Calculated properties

compound & space group & system & method & remark & result & measured \\
\hline
(100) trirutile-type NiSb2O6 surface & - & film thickness 9.3 Å & DFT (PBEsol) & - & largest atomic spin magnetic moment 1.551 Bohr magnetons & - \\
Al2O3 & Pbcn & molybdenum incorporated on the aluminum sublattice (Mo(Al)), x_Mo = 12.5% & hybrid DFT (HSE06) & doubtful: differences from other cells or methods may come from unequal k-meshes, smearings or other settings & largest atomic spin magnetic moment 1.862 Bohr magnetons & - \\
VSn3SSe7 & Pm & nanosheet, layer count 1 & r2SCAN+D3(BJ) & - & largest atomic spin magnetic moment 1.229 Bohr magnetons & - \\
Gd2O3 & - & slab model of the (11-20) surface, with a thickness of about 7 Å & PBEsol+SOC & - & largest atomic spin magnetic moment 6.734 Bohr magnetons; maximum on-site orbital magnetic moment (absolute value) 0.023 Bohr magnetons & - \\
ScCoP & P31m & - & PBEsol+SOC & doubtful: the result may owe much to the strain of another method's geometry & largest atomic spin magnetic moment 0.567 Bohr magnetons & - \\
Mn2HfWO8 & Cmmm & - & DFT (r2SCAN) & not the ground state & largest atomic spin magnetic moment 3.704 Bohr magnetons & - \\
V2MnBr6 & C2/m & - & DFT (LDA) & not the ground state; doubtful: the moment doesn't fit the electron count, so bands are partly filled on this k-mesh & largest atomic spin magnetic moment 4.593 Bohr magnetons & - \\
CuMnBr6 & C2/m & bismuth incorporated on the copper sublattice (Bi(Cu)), 1 out of 4 & rVV10 & - & largest atomic spin magnetic moment 2.934 Bohr magnetons & - \\
(001) NaMoF6 surface & Fm-3m & film thickness 8.3 Å & optB88-vdW & - & largest atomic spin magnetic moment 0.774 Bohr magnetons & - \\
CaMn2NAs & Cmcm & - & DFT (LDA) & - & largest atomic spin magnetic moment 3.433 Bohr magnetons & - \\
SrReF6 & Fm-3m & (001) surface, 13.0 Å film & hybrid DFT (HSE06) & - & largest atomic spin magnetic moment 1.805 Bohr magnetons & - \\
(11-20) SrRuFeO6 surface & P312 & film thickness 10.1 Å & r2SCAN+rVV10 & - & largest atomic spin magnetic moment 2.850 Bohr magnetons & - \\
Cu2NiGeO5 & C2/m & - & r2SCAN+rVV10 & - & largest atomic spin magnetic moment 1.695 Bohr magnetons & - \\
Ti2VO5 & C2/c & - & MS0 & - & largest atomic spin magnetic moment 2.275 Bohr magnetons & - \\
Mg15BiTe16 & I-43m & - & DFT (PBEsol) & doubtful & largest atomic spin magnetic moment 0.079 Bohr magnetons & - \\
In3Ga5P6As2 & R3m & neutral indium vacancy defect (Vac(In)) (site 2 of 3), 48-site supercell & MS-PBEl & - & largest atomic spin magnetic moment 0.315 Bohr magnetons & - \\
(100) HfVO4 surface & C2/m & film thickness 6.0 Å & DFT (PBEsol) & - & largest atomic spin magnetic moment 0.761 Bohr magnetons & - \\
RbCaBrI2 & P21/m & selenium incorporated on the bromine sublattice (Se(Br)), 1 out of 6 & DFT (PBEsol) & doubtful: the result may have an error that comes from the set-up or the analysis & largest atomic spin magnetic moment 0.542 Bohr magnetons & - \\
Mo2VSe5Te & Cm & - & HSE06+D3(BJ) & - & largest atomic spin magnetic moment 1.232 Bohr magnetons & - \\
YbMnSb2 & P4/nmm & - & PBEsol+SOC & 4f levels left out; 4f moments left out & largest atomic spin magnetic moment 3.108 Bohr magnetons; maximum on-site orbital magnetic moment (absolute value) 0.066 Bohr magnetons & YbMnSb2 (orthorhombic Pnma): ordered moment = 3.17 μB (single crystal, for Mn, single-crystal neutron diffraction) \\
delafossite CuGaO2 & R-3m & zirconium incorporated on the copper sublattice (Zr(Cu)), x_Zr = 14.3% & hybrid DFT (HSE06) & doubtful: differences from other cells or methods may come from unequal k-meshes, smearings or other settings & largest atomic spin magnetic moment 0.696 Bohr magnetons & - \\
Cr2InCl6 & P-31m & (11-20) surface, 9.3 Å film & DFT (r2SCAN) & - & largest atomic spin magnetic moment 3.358 Bohr magnetons & - \\
RbCrVCl6 & P312 & - & hybrid DFT (HSE06) & - & largest atomic spin magnetic moment 2.920 Bohr magnetons & - \\
MgHfTi2O7 & C2 & neutral titanium self-interstitial (Ti(i)), 33-site supercell & DFT (PBEsol) & - & largest atomic spin magnetic moment 0.614 Bohr magnetons & - \\
inverse trirutile Cr2WO6 & P42/mnm & - & hybrid DFT (HSE06) & not the ground state & largest atomic spin magnetic moment 2.595 Bohr magnetons & ordered moment = 2.1 μB (tetragonal, for Cr, neutron diffraction) \\
(110) beta-RbCrCl3 surface & - & film thickness 12.0 Å & DFT (PBEsol) & not the ground state & largest atomic spin magnetic moment 3.465 Bohr magnetons & - \\
(001) CuWO4 surface & P21/c & film thickness 5.3 Å & hybrid DFT (HSE06) & not the ground state & largest atomic spin magnetic moment 0.765 Bohr magnetons & - \\
NbSi15N16O8 & P1 & - & DFT (r2SCAN) & doubtful: the cell isn't fully relaxed & largest atomic spin magnetic moment 0.479 Bohr magnetons & - \\
FrNaH2 & P4/nmm & neutral hydrogen self-interstitial (H(i)), 32-site supercell & AM05 & doubtful: differences from other cells or methods may come from unequal k-meshes, smearings or other settings & largest atomic spin magnetic moment 0.247 Bohr magnetons & - \\
MgV2ZrO6 & R3 & - & mTASK & - & largest atomic spin magnetic moment 2.029 Bohr magnetons & - \\
Ba2CaCr2O6 & I4/mmm & - & SOGGA & - & largest atomic spin magnetic moment 2.669 Bohr magnetons & - \\
CrCdO6I & P312 & - & r2SCAN+rVV10 & not the ground state & largest atomic spin magnetic moment 2.500 Bohr magnetons & - \\